Simulation summary

formula & space group & system & observed & functional & remark & result \\
\hline
ordered Bi2Se0.75S0.25 & P3m1 & - & - & GFN1-xTB (tight binding) & doubtful: it relaxed to a cell whose proportions differ from the given one's by over 8%; without LO-TO splitting & highest zone-center phonon 245 cm-1 \\
WS2 & - & sheet, -2% biaxial strain in its plane & - & WC & - & ionization potential 5.64 eV \\
Pb3S2Se & I4/mmm & - & - & SevenNet-0 (machine-learned potential) & - & formation energy -0.55 eV/atom \\
MoNbRu2 & I4/mmm & +3.6% shear strain between [001] and [110] & - & PET-MAD-S 1.6 (machine-learned potential) & - & energy relative to the unstrained cell 2.487 meV/atom; shear stress 1.455 GPa \\
TiCuRu2 & R3m & - & - & PET-OMat-S (machine-learned potential) & - & lowest optical phonon at the zone centre (negative if imaginary) -43.47 cm⁻¹ \\
Al & I4/mmm & - & - & LDA & - & density of states at the Fermi level 0.449 states/eV per atom; mean Fermi velocity 14.97 10⁵ m/s; energy relative to the fcc structure 74.78 meV/atom \\
Zr6CN5 & C2/m & - & - & PET-MAD-S 1.6 (machine-learned potential) & - & volume 12.3 Å³/atom \\
SnSi4C3Ge2 & P3m1 & - & - & GGA-PBE & - & volume 15.8 Å³/atom \\
TiSn3S4Te4 & C2/m & - & - & optB88-vdW & - & density of states within about 0.4 eV of the Fermi level 0.415 states/eV per atom \\
CdSO4 & Cmcm & - & CdSO4 (Pmn21): formation enthalpy = -926.17 kJ/mol (298 K) & SevenNet-0 (machine-learned potential) & - & formation energy -1.39 eV/atom \\
CaC2-II & C2/c & - & - & LDA & - & calculated band gap 1.82 eV \\
Sr2HfTiO6 & Amm2 & under biaxial strain of -0.8% in the (010) plane & - & GGA-PBEsol & - & lattice constant a 7.857 Å; lattice constant b 5.726 Å; lattice constant c 5.692 Å; density 6.454 g/cm³; mean distance to the nearest neighbour 2.067 Å; shortest distance from Sr to its first shell of neighbours 2.634 Å \\
RbAsTe2 & P4/mbm & - & - & r²SCAN & - & density of states within about 0.2 eV of the Fermi level 0.640 states/eV per atom \\
SiSn & P63mc & at 2 GPa & - & GFN1-xTB (tight binding) & - & volume 26.7 Å³/atom \\
Co3NiSi8 & R-3m & - & - & PW91 & - & density of states within about 0.4 eV of the Fermi level 0.278 states/eV per atom \\
YNbO4 & P21 & under biaxial strain of -1% in the (001) plane & unstrained YNbO4 (C2/c): volume = 12.22 Å³/atom (diffraction) & GGA-PBEsol & - & volume 11.6 Å³/atom \\
η2-AlCu & - & under biaxial strain of -2.4% in the (100) plane & - & AM05 & - & density of states within about 0.2 eV of the Fermi level 0.210 states/eV per atom \\
RuCo & Pm & +1.5% biaxial strain in the (001) plane, other dimensions held & - & GGA-PBEsol & - & mean distance to the nearest neighbour 2.532 Å; shortest distance from Ru to its first shell of neighbours 2.531 Å; longest distance from Ru to its first shell of neighbours 2.648 Å \\
PbBi2SnO6 & R32 & at a pressure of 6 GPa & - & r²SCAN & - & volume 15.7 Å³/atom \\
SnPb3SSe2Te & Pmm2 & - & - & PET-OMat-S (machine-learned potential) & - & volume 30.1 Å³/atom \\
Pd3In2CuSn2 & Pmm2 & - & - & GGA-PBEsol & - & volume 18.3 Å³/atom \\
SnO2 & P6222 & - & SnO2 (P42/mnm): volume = 11.91 Å³/atom (diffraction) & PBE+D3(BJ) & - & volume 22.9 Å³/atom \\
CoIn3 & P42/mnm & -0.75% biaxial strain in the (001) plane & unstrained CoIn3 (P42/mnm): volume = 20.70 Å³/atom (diffraction) & GGA-PBEsol & - & volume 19.9 Å³/atom \\
Mn6AgZnN2 & P4/mmm & uniaxial [110] strain of +3% & - & LDA & - & volume 10.6 Å³/atom \\